DFT results

Rb2PtF5 in P4/mmm | r2SCAN meta-GGA | calculated energy gap: 0.0 eV
MgZn2O3 in I-4m2, no. 119, +2% biaxial strain in the (110) plane | GW (G0W0@PBEsol) | calculated min. direct gap: 2.859 eV [experiment: MgZn2O3 (alloy, P63mc): band gap = 3.99 eV (film, optical transmission)]